Simulation summary

Task: estimate the PET-OMat-S (machine-learned potential) result for Al4 Rh1 Ru3 [Cmmm].
Answer: Hill-averaged shear modulus GH 100.5 GPa, E_Hill 257.0 GPa, νH 0.278, longitudinal wave velocity of the polycrystalline aggregate 6.446 km s⁻¹, transverse wave speed cT in a polycrystalline solid 3.572 km s⁻¹ and θD^el 497.0 K

Task: estimate the HSE06+D3(BJ) result for C14H14N4O6 [P-1] (remark: doubtful: the cell isn't fully relaxed).
Answer: conduction-band effective mass 4.47 m_0

Q: What does r²SCAN give for Au1 Cu4 Rh1 [Pmmm]?
A: The calculated electronic band gap is 0.0 eV.

Task: estimate the HSE result for Cd1 Cs1 La1 Te3 [Cmcm] (+1.5% axial strain along [100] at fixed cross-section).
Answer: nearest-neighbor distance averaged over all atoms 3.095 Å, shortest Cd–neighbor distance in the first coordination shell 2.813 Å and maximum first-shell bond length around cadmium 2.926 Å

Task: estimate the SevenNet-0 (machine-learned potential) result for Lu3PBi2 [P-3m1].
Answer: K0 68 GPa

Task: estimate the r²SCAN+D3(BJ) result for I6 Nb1 V1 [P-31m] (+1.5% axial strain along [11-20] at fixed cross-section).
Answer: nearest-neighbor distance averaged over all atoms 2.802 Å, shortest Nb–neighbor distance in the first coordination shell 2.799 Å and maximum first-shell bond length around niobium 2.802 Å

Q: What does r²SCAN give for NbWRu2Ni4Si10 [C2]?
A: The mass per unit volume is 6.416 g cm⁻³, the nearest-neighbor distance averaged over all atoms is 2.373 Å, the a-axis length is 5.573 Å, the b is 16.58 Å, the c-axis length is 5.571 Å and the interaxial angle β in the conventional cell is 91.02 degrees.

Task: estimate the HSE result for Cu2 La3 [I4/mmm].
Answer: density of electronic states g(E) within roughly 0.2 eV on either side of the Fermi level 0.928 states/eV per atom

Q: What does PET-MAD-S 1.6+D3(BJ) (machine-learned potential) give for Cs1 I2 K1 O12 Ti2 [C2] ((001)-plane biaxial strain: +0.8%)?
A: The mean atomic volume is 17 A^3/atom.

Q: What does HSE12s give for Al2 As3 Ga2 N1 [Cm]?
A: The calculated direct gap Eg,dir is 0.263 eV.

Q: What does HSE12 give for fcc Kr [Fm-3m] (remark: doubtful)?
A: The direction-averaged hole mass mh (harmonic mean) is 1.989 m_0.

Q: What does HSE give for Lu2 O7 Si2 [C2/m] (under an applied pressure of 1.5 GPa)?
A: The a-axis length is 6.749 Å, the b is 8.834 Å, the c-axis length is 4.716 Å, the mass per unit volume is 6.257 g cm⁻³, the nearest-neighbor distance averaged over all atoms is 1.728 Å and the shortest Lu–neighbor distance in the first coordination shell is 2.198 Å.
Measurements on Lu2 O7 Si2 (C2/m) find a = 6.762, b = 8.835, c = 4.711 Å (293 K, X-ray diffraction, on the paper's own axes). Measurements on Lu2 O7 Si2 (thortveitite type, monoclinic, C2/m) at ambient pressure find a density of 6.23 g/cm³.

Task: estimate the r²SCAN+SOC result for MoV2N [P4/nmm].
Answer: density of electronic states g(E) within roughly 0.2 eV on either side of the Fermi level 0.613 states/eV per atom

Task: estimate the HSE result for Cd2 Hg2 Se5 Zn1 [I-4m2] (under uniaxial strain of +1% in the [001] direction).
Answer: a-axis length 4.262 Å, c-axis length 30.85 Å, mass per unit volume 6.438 g cm⁻³, nearest-neighbor distance averaged over all atoms 2.615 Å, shortest Zn–neighbor distance in the first coordination shell 2.510 Å and maximum first-shell bond length around zinc 2.510 Å

Task: estimate the GGA-PBEsol result for Ge11 Pb1 [C222].
Answer: mean atomic volume 24 A^3/atom

Q: What does HSE give for Au1 Br6 Ta1 [R-3] (under an applied pressure of 4 GPa)?
A: The a-axis length is 6.385 Å, the c-axis length is 17.64 Å, the mass per unit volume is 6.855 g cm⁻³, the nearest-neighbor distance averaged over all atoms is 2.526 Å, the shortest Ta–neighbor distance in the first coordination shell is 2.491 Å and the maximum first-shell bond length around tantalum is 2.491 Å.

Q: What does GLLB-SC give for Ca1 S3 Sn2 [I4/mmm]?
A: The direction-averaged hole mass mh (harmonic mean) is 0.109 m_0.

Q: What does rev-vdW-DF2 give for In2 O5 Zn2 [P-3m1]?
A: The conduction-band effective mass is 0.18 m_0.

Task: estimate the DD-PBE0 result for tungsten bronze K2LaNb5O15 ((001)-plane biaxial strain: -2.4%).
Answer: calculated electronic band gap 3.5 eV

Task: estimate the GGA-PBEsol result for Ga5N2PSb2 [R3m] (at 5 GPa).
Answer: density of electronic states g(E) within roughly 0.2 eV on either side of the Fermi level 0.272 states/eV per atom

Q: What does r²SCAN+rVV10 give for Pd2CuSn [P4/mmm]?
A: The mean atomic volume is 15 A^3/atom.

Q: What does GGA-PBEsol give for Cu1 S2 Y1 [C2/m] (fixed YCuSe2 cell)?
A: The K0 is 39 GPa.

Q: What does SevenNet-0 (machine-learned potential) give for Li2 Si1 Te4 Zn1 [P1]?
A: The Hill-averaged shear modulus GH is 6.20 GPa, the E_Hill is 16.56 GPa, the νH is 0.335, the longitudinal wave velocity of the polycrystalline aggregate is 2.375 km s⁻¹, the transverse wave speed cT in a polycrystalline solid is 1.183 km s⁻¹ and the θD^el is 128.7 K.

Task: estimate the PET-OMat-S (machine-learned potential) result for In1 Lu3 N2 [P63/mmc].
Answer: minimum optical phonon frequency ω_min at the Γ point (imaginary modes negative) 30.10 cm⁻¹